DFT results

Q: What does PBEsol give for ordered CdSe0.5Te0.5 (P-4m2)?
A: The compression modulus is 46 GPa.

Task: estimate the PBEsol result for GaAl2As2P (P3m1).
Answer: compression modulus 76 GPa

Task: estimate the PBEsol result for stishovite (SiO2) (P42/mnm).
Answer: compression modulus 293 GPa
In experiments on SiO2 (P42/mnm), the bulk modulus is 294 GPa (polycrystal, synchrotron X-ray P-V-T).

Task: estimate the GFN1-xTB (tight binding) result for In4GaBN6 (Cm).
Answer: compression modulus 103 GPa

Task: estimate the MACE-MPA-0 (machine-learned potential) result for Mn3Ru3In2C2 (P-4m2).
Answer: compression modulus 159 GPa

Q: What does MACE-MPA-0+D3(BJ) (machine-learned potential) give for RbLiNb2O6 (R3)?
A: The compression modulus is 38 GPa.

Q: What does SevenNet-0 (machine-learned potential) give for TaSi2C3 (P3m1)?
A: The compression modulus is 207 GPa.

Task: estimate the PBEsol result for Ga3Sb2As (Imm2).
Answer: compression modulus 56 GPa

Q: What does SevenNet-0 (machine-learned potential) give for SrTe2 (I4/mcm)?
A: The compression modulus is 33 GPa.

Q: What does PBEsol give for Pd3Fe (Pm-3m) (in the unit cell of Ni3Fe)?
A: The compression modulus is 682 GPa.
In experiments on Pd3Fe (atomically ordered cubic (Cu3Au type), Pm-3m), the bulk modulus is 188 GPa (single crystal, high-pressure single-crystal neutron diffraction).

Q: What does PET-OMat-S (machine-learned potential) give for Mn2ZnS3 (C2/c) (remark: not the ground state)?
A: The compression modulus is 62 GPa.

Task: estimate the MACE-MPA-0 (machine-learned potential) result for In2AlSb3 (I-4m2).
Answer: compression modulus 44 GPa